Computed values

## Ca2PdO2Cl2 in I4/mmm
SevenNet-0 (machine-learned potential) results
G<sub>VRH</sub>: 16.18 GPa
polycrystalline Young's modulus (Hill): 44.84 GPa
C<sub>11</sub>: 139.3 GPa
C<sub>12</sub>: 69.53 GPa
C<sub>13</sub>: 37.84 GPa
C<sub>33</sub>: 69.81 GPa

## CaMg<sub>2</sub>As<sub>2</sub> in P-3m1, #164
DFT-PBE results
G<sub>VRH</sub>: 35.88 GPa
polycrystalline Young's modulus (Hill): 86.94 GPa
C<sub>11</sub>: 101.9 GPa
C<sub>12</sub>: 33.07 GPa
C<sub>13</sub>: 24.75 GPa

## Fe3Pt2 in P4/mmm
SevenNet-l3i5 (machine-learned potential) results
G<sub>VRH</sub>: 37.83 GPa
polycrystalline Young's modulus (Hill): 97.25 GPa
C<sub>11</sub>: 185.8 GPa
C<sub>12</sub>: 68.10 GPa
C<sub>13</sub>: 50.11 GPa
C<sub>33</sub>: 68.27 GPa

## wurtzite carborundum, wurtzite input cell
MEAM (force field) results
G<sub>VRH</sub>: 145.4 GPa
polycrystalline Young's modulus (Hill): 360.2 GPa
C<sub>11</sub>: 471.5 GPa
C<sub>12</sub>: 219.8 GPa
C<sub>13</sub>: 2.09 GPa
C<sub>33</sub>: 672.7 GPa
experiment: SiC (phase not stated): shear modulus 190 GPa (typical value); SiC (α (mainly 6H), P63mc): Young's modulus 453 GPa (ceramic, hot-pressed, Al-based sintering aid, ultrasonic wave speeds)

## scandium mononitride in Fm-3m, #225, using the InN cell parameters
DFT-PBEsol results
G<sub>VRH</sub>: 115.5 GPa
polycrystalline Young's modulus (Hill): 265.6 GPa
C<sub>11</sub>: 228.8 GPa
C<sub>12</sub>: 75.18 GPa
C<sub>44</sub>: 151.9 GPa
ν<sub>H</sub>: 0.150

## Sc<sub>2</sub>YN<sub>3</sub> in P-3m1, #164
SevenNet-0 (machine-learned potential) results
G<sub>VRH</sub>: 103.6 GPa
polycrystalline Young's modulus (Hill): 262.8 GPa
C<sub>11</sub>: 323.4 GPa
C<sub>12</sub>: 122.4 GPa
C<sub>13</sub>: 120.0 GPa
C<sub>33</sub>: 327.5 GPa

## hexagonal gadolinium(III) oxide
DFT (r2SCAN) results
G<sub>VRH</sub>: 49.75 GPa
polycrystalline Young's modulus (Hill): 133.9 GPa
C<sub>11</sub>: 248.6 GPa
C<sub>12</sub>: 143.6 GPa
C<sub>13</sub>: 98.86 GPa
C<sub>33</sub>: 171.2 GPa
experiment: Gd2O3 (C2/m): shear modulus 58.8 GPa (polycrystal, room-temperature moduli extrapolated linearly to zero porosity); Gd2O3 (phase not stated): Young's modulus 124 GPa (ceramic, containing about 2% Tb, sintered at 1500 C)

## zinc germanium dinitride in R3m, #160
DFT-PBEsol results
G<sub>VRH</sub>: 77.83 GPa
polycrystalline Young's modulus (Hill): 201.4 GPa
C<sub>11</sub>: 285.7 GPa
C<sub>12</sub>: 120.7 GPa
C<sub>13</sub>: 83.78 GPa
C<sub>33</sub>: 317.8 GPa

## fluorite-type PtSn2 in Fm-3m
PET-OMAD-S (machine-learned potential) results
G<sub>VRH</sub>: 14.30 GPa
polycrystalline Young's modulus (Hill): 40.81 GPa
C<sub>11</sub>: 122.8 GPa
C<sub>12</sub>: 77.65 GPa
C<sub>44</sub>: 10.46 GPa

## LaPtAl3 in I4mm
PET-MAD-S 1.6 (machine-learned potential) results
G<sub>VRH</sub>: 37.61 GPa
polycrystalline Young's modulus (Hill): 97.55 GPa
C<sub>11</sub>: 131.5 GPa
C<sub>12</sub>: 37.21 GPa
C<sub>13</sub>: 64.39 GPa
C<sub>33</sub>: 129.4 GPa

## α-vanadia in Pmmn, #59
PET-OMAD-S (machine-learned potential) results
G<sub>VRH</sub>: 26.32 GPa
polycrystalline Young's modulus (Hill): 66.93 GPa
ν<sub>H</sub>: 0.271
polycrystalline P-wave velocity: 4.998 km s⁻¹
speed of sound (shear waves, polycrystal): 2.799 km s⁻¹
Debye temperature from elastic constants: 396.1 K

## Al<sub>2</sub>NP in P3m1, #156
DFT (LDA) results
G<sub>VRH</sub>: 58.58 GPa
polycrystalline Young's modulus (Hill): 151.4 GPa
C<sub>11</sub>: 195.6 GPa
C<sub>12</sub>: 81.65 GPa
C<sub>13</sub>: 70.71 GPa
C<sub>33</sub>: 263.2 GPa

## Ti<sub>3</sub>CoNi<sub>4</sub>Si<sub>4</sub> in Pm, #6
PET-OMat-S (machine-learned potential) results
G<sub>VRH</sub>: 71.91 GPa
polycrystalline Young's modulus (Hill): 189.4 GPa
ν<sub>H</sub>: 0.317
polycrystalline P-wave velocity: 6.683 km s⁻¹
speed of sound (shear waves, polycrystal): 3.461 km s⁻¹
Debye temperature from elastic constants: 494.7 K

## NaGaTe2 in I4/mcm
DFT-PBEsol results
G<sub>VRH</sub>: 10.41 GPa
polycrystalline Young's modulus (Hill): 27.53 GPa
C<sub>11</sub>: 32.21 GPa
C<sub>12</sub>: 27.29 GPa
C<sub>13</sub>: 10.62 GPa
C<sub>33</sub>: 74.72 GPa

## CsLuCl<sub>4</sub> in R-3m, #166
DFT-PBEsol results
G<sub>VRH</sub>: 8.46 GPa
polycrystalline Young's modulus (Hill): 23.11 GPa
C<sub>11</sub>: 38.71 GPa
C<sub>12</sub>: 31.67 GPa
C<sub>13</sub>: 20.19 GPa

## Pt2Pd2GeSi3 in Pm
SevenNet-0 (machine-learned potential) results
G<sub>VRH</sub>: 22.52 GPa
polycrystalline Young's modulus (Hill): 64.07 GPa

## cubic strontium titanium oxide in Pm-3m, #221
DFT (LDA) results
G<sub>VRH</sub>: 127.5 GPa
polycrystalline Young's modulus (Hill): 315.6 GPa
C<sub>11</sub>: 379.2 GPa
C<sub>12</sub>: 110.5 GPa
C<sub>44</sub>: 123.2 GPa
experiment: shear modulus 112.8 GPa (pulse-echo ultrasonics at ambient conditions), Young's modulus 285 GPa, C11 316 GPa (cubic, single crystal, 298 K, adiabatic), C12 102 GPa (cubic perovskite, single crystal, 300 K, resonant ultrasound spectroscopy), C44 125 GPa (cubic perovskite, resonant ultrasound spectroscopy)

## CoAl<sub>2</sub>B<sub>6</sub> in R-3m, #166
MACE-MPA-0 (machine-learned potential) results
remark: not the ground state
G<sub>VRH</sub>: 57.99 GPa
polycrystalline Young's modulus (Hill): 160.3 GPa
C<sub>11</sub>: 428.8 GPa
C<sub>12</sub>: 208.7 GPa
C<sub>13</sub>: 127.2 GPa
C<sub>33</sub>: 313.3 GPa

## ZnGe<sub>2</sub>SnO<sub>5</sub> in P3m1, #156
rVV10 results
G<sub>VRH</sub>: 13.63 GPa
polycrystalline Young's modulus (Hill): 37.54 GPa
C<sub>11</sub>: 158.8 GPa
C<sub>12</sub>: 106.1 GPa
C<sub>13</sub>: 20.72 GPa
C<sub>33</sub>: 31.45 GPa

## VNbN<sub>2</sub> in P321, #150
MACE-MPA-0 (machine-learned potential) results
G<sub>VRH</sub>: 79.45 GPa
polycrystalline Young's modulus (Hill): 217.4 GPa
C<sub>11</sub>: 381.0 GPa
C<sub>12</sub>: 251.1 GPa
C<sub>13</sub>: 182.4 GPa
C<sub>33</sub>: 483.0 GPa

## BeZnSeTe in Pmm2, #25
PBE+D3(BJ) results
G<sub>VRH</sub>: 18.16 GPa
polycrystalline Young's modulus (Hill): 44.51 GPa

## MnRh in Pm-3m
MACE-MPA-0 (machine-learned potential) results
G<sub>VRH</sub>: 77.64 GPa
polycrystalline Young's modulus (Hill): 205.3 GPa
C<sub>11</sub>: 258.4 GPa
C<sub>12</sub>: 158.9 GPa
C<sub>44</sub>: 104.7 GPa

## SrMg<sub>2</sub>Bi<sub>2</sub> in P-3m1, #164, using the CaMg<sub>2</sub>Bi<sub>2</sub> cell parameters
DFT-PBEsol results
G<sub>VRH</sub>: 26.30 GPa
polycrystalline Young's modulus (Hill): 66.49 GPa
C<sub>11</sub>: 83.64 GPa
C<sub>12</sub>: 30.72 GPa
C<sub>13</sub>: 31.01 GPa

## Ge<sub>7</sub>Sn in Cm, #8
MACE-MPA-0 (machine-learned potential) results
G<sub>VRH</sub>: 37.13 GPa
polycrystalline Young's modulus (Hill): 94.02 GPa
ν<sub>H</sub>: 0.266
empirical Vickers hardness estimate: 5.607 GPa
polycrystalline P-wave velocity: 4.716 km s⁻¹
speed of sound (shear waves, polycrystal): 2.663 km s⁻¹